LAK gives the calcium platinum oxide CaPtO3 (space group Cmcm) an isotropic shear modulus of 78.8 GPa, an isotropic Young's modulus of 203 GPa, an isotropic Poisson's ratio of 0.290, an elastic constant C11 of 354 GPa, an elastic constant C12 of 95.6 GPa and an elastic constant C13 of 63.8 GPa. PBE+U gives hauerite (MnS2) an isotropic shear modulus of 32.0 GPa, an isotropic Young's modulus of 81.4 GPa, an isotropic Poisson's ratio of 0.273, an elastic constant C11 of 104 GPa, an elastic constant C12 of 38.0 GPa and an elastic constant C13 of 38.0 GPa. PBE+D3 gives AlCaLiF6 (LiCAF) an isotropic shear modulus of 37.1 GPa, an isotropic Young's modulus of 94.5 GPa, an isotropic Poisson's ratio of 0.275, an elastic constant C11 of 118 GPa, an elastic constant C12 of 43.1 GPa and an elastic constant C13 of 50.6 GPa. In experiments on it, the Young's modulus is 96 GPa (trigonal, 300 K). HSE06+D3 predicts that SnZr2C MAX phase (space group P63/mmc) has an isotropic shear modulus of 101 GPa, an isotropic Young's modulus of 249 GPa, an isotropic Poisson's ratio of 0.233, an elastic constant C11 of 274 GPa, an elastic constant C12 of 72.5 GPa and an elastic constant C13 of 108 GPa. Experimentally, SnZr2C (P63/mmc) has a Young's modulus of 178 GPa (211 MAX phase). revTPSS predicts that fcc Ca (space group Fm-3m) has an isotropic shear modulus of 8.94 GPa, an isotropic Young's modulus of 22.9 GPa, an isotropic Poisson's ratio of 0.280, an elastic constant C11 of 22.6 GPa, an elastic constant C12 of 14.7 GPa and an elastic constant C13 of 14.7 GPa. Measurements on it find a shear modulus of 7.35 GPa, a Young's modulus of 19.6 GPa (α (fcc)), a Poisson's ratio of 0.31 (348 K), a C11 of 27.8 GPa (inelastic neutron scattering) and a C12 of 16 GPa (single crystal). BEEF-vdW predicts that Er (space group P63/mmc) has an isotropic shear modulus of 30.2 GPa, an isotropic Young's modulus of 74.5 GPa, an isotropic Poisson's ratio of 0.234, an elastic constant C11 of 87.2 GPa, an elastic constant C12 of 27.9 GPa and an elastic constant C13 of 24.4 GPa. As measured, it has a shear modulus of 29.6 GPa (low reliability), a Young's modulus of 69.9 GPa (CRC handbook value), a Poisson's ratio of 0.25 (hcp), a C11 of 83.67 GPa (hcp, 300 K), a C12 of 30.5 GPa (hcp, single crystal, 298 K) and a C13 of 22.7 GPa (hcp, single crystal, 298 K, adiabatic). r²SCAN predicts that Be2C (space group Fm-3m) has an isotropic shear modulus of 239 GPa, an isotropic Young's modulus of 515 GPa, an isotropic Poisson's ratio of 0.0787, an elastic constant C11 of 599 GPa, an elastic constant C12 of 6.2 GPa and an elastic constant C13 of 6.2 GPa. Experiment gives it a Young's modulus of 310 GPa (fibre, tensile modulus) and a Poisson's ratio of 0.1 (ceramic, 298 K, hot pressed, 92% dense, 90-96% pure). rVV10 predicts that rock-salt TiC (space group Fm-3m) has an isotropic shear modulus of 175 GPa, an isotropic Young's modulus of 424 GPa, an isotropic Poisson's ratio of 0.211, an elastic constant C11 of 495 GPa, an elastic constant C12 of 119 GPa and an elastic constant C13 of 119 GPa. In experiments on TiC (Fm-3m), the shear modulus is 182 GPa (isotropic average of measured elastic constants), the Young's modulus is 470 GPa (fcc), the Poisson's ratio is 0.182 (rock salt), the C11 is 513 GPa (halite, single crystal) and the C12 is 113 GPa (cubic, single crystal, 298 K). vdW-DF3-opt2 gives LiSrAlF6 (space group P-31c) an isotropic shear modulus of 32.1 GPa, an isotropic Young's modulus of 82.6 GPa, an isotropic Poisson's ratio of 0.286, an elastic constant C11 of 106 GPa, an elastic constant C12 of 38.8 GPa and an elastic constant C13 of 47.6 GPa. As measured, LiSrAlF6 (P-31c) has a Young's modulus of 109 GPa (trigonal, 300 K). r2SCAN+D3 predicts that fluorite-type SrCl2 (space group Fm-3m) has an isotropic shear modulus of 15.7 GPa, an isotropic Young's modulus of 41.6 GPa, an isotropic Poisson's ratio of 0.324, an elastic constant C11 of 76.7 GPa, an elastic constant C12 of 20.6 GPa and an elastic constant C13 of 20.6 GPa. Measurements on it find a shear modulus of 14.34 GPa (fluorite, single crystal, 300 K, isotropic Hill average from single-crystal elastic constants, ultrasonic pulse), a Poisson's ratio of 0.327 (fluorite, 298 K, Hill average of single-crystal constants, Brillouin scattering elastic constants), a C11 of 70.2 GPa (195 K, ultrasonic pulse echo) and a C12 of 17.3 GPa (195 K, ultrasonic pulse echo). PBEsol gives cubic CeO2 an isotropic shear modulus of 80.1 GPa, an isotropic Young's modulus of 211 GPa, an isotropic Poisson's ratio of 0.317, an elastic constant C11 of 358 GPa, an elastic constant C12 of 109 GPa and an elastic constant C13 of 109 GPa. In experiments on it, the shear modulus is 82.7 GPa (cubic fluorite, ceramic, ultrasonic shear sound speed and XRD density), the Young's modulus is 215 GPa (polycrystal, nanoindentation), the Poisson's ratio is 0.311 (cubic), the C11 is 403 GPa (fluorite, single crystal, 298 K) and the C12 is 105 GPa (Brillouin scattering). BLYP predicts that Pb (space group Fm-3m) has an isotropic shear modulus of 8.02 GPa, an isotropic Young's modulus of 22.2 GPa, an isotropic Poisson's ratio of 0.383, an elastic constant C11 of 38.1 GPa, an elastic constant C12 of 28.4 GPa and an elastic constant C13 of 28.4 GPa. Experimentally, it has a shear modulus of 5.5 GPa (typical value), a Young's modulus of 16 GPa (thin rod), a Poisson's ratio of 0.44 (cast), a C11 of 49.5 GPa (at room temperature, on a single crystal) and a C12 of 39 GPa (fcc). r²SCAN predicts that zinc-blende CdSe (space group F-43m) has an isotropic shear modulus of 15.3 GPa, an isotropic Young's modulus of 41.7 GPa, an isotropic Poisson's ratio of 0.365, an elastic constant C11 of 62.9 GPa, an elastic constant C12 of 45.7 GPa and an elastic constant C13 of 45.7 GPa. When CdSe (F-43m) is measured, the Young's modulus is 53 GPa (film, on GaSb (211)B substrate, nanoindentation). When CdSe (P63mc) is measured, the shear modulus is 15.3 GPa and the Poisson's ratio is 0.38 (polycrystal, 295 K, from pulse-echo speeds of sound). revTPSS predicts that smithsonite (ZnCO3) (space group R-3c) has an isotropic shear modulus of 54.8 GPa, an isotropic Young's modulus of 144 GPa, an isotropic Poisson's ratio of 0.311, an elastic constant C11 of 253 GPa, an elastic constant C12 of 112 GPa and an elastic constant C13 of 79.1 GPa. BEEF-vdW gives rock-salt YS (space group Fm-3m) an isotropic shear modulus of 42.3 GPa, an isotropic Young's modulus of 110 GPa, an isotropic Poisson's ratio of 0.302, an elastic constant C11 of 227 GPa, an elastic constant C12 of 25.7 GPa and an elastic constant C13 of 25.7 GPa. Experiment gives YS (Fm-3m) a shear modulus of 48.88 GPa (NaCl type, polycrystal), a Young's modulus of 125.5 GPa (single crystal, isotropic average of ultrasonic single-crystal elastic constants), a Poisson's ratio of 0.284 (single crystal, isotropic average of ultrasonic single-crystal elastic constants), a C11 of 250 GPa and a C12 of 20 GPa. revPBE+D3 gives xenotime TbPO4 an isotropic shear modulus of 59.7 GPa, an isotropic Young's modulus of 157 GPa, an isotropic Poisson's ratio of 0.318, an elastic constant C11 of 273 GPa, an elastic constant C12 of 27.0 GPa and an elastic constant C13 of 94.8 GPa.